Calculated properties

trigonal Ti2InN in P-3m1, trigonal
functional: DFT-r2SCAN
crystal density: 6.47 g/cm³
formation energy ΔE_cp relative to the most competing phases: 39 meV/atom
cohesive energy E_c: 5.31 eV per atom
electronic DOS g(E_F): 0.55 per eV per atom
lab value: Ti2InN (P63/mmc): density 6.54 g/cm³ (theoretical density from lattice parameters)

CuPt-ordered InAs0.5P0.5
functional: the study of doping limits (r2SCAN, against HSE06's band edges)
n-type Fermi-level limit below E_C: -1.06 eV
p-type Fermi level limit above E_v: -0.48 eV

NaLi5Ga7AlSb2Te12 in P1
functional: DFT-r2SCAN
compression modulus: 31 GPa

α-NiS in P63/mmc
functional: DFT-r2SCAN
volume per atom: 14 Å³ per atom
lab value: volume 13.71 Å³/atom (300 K, diffraction)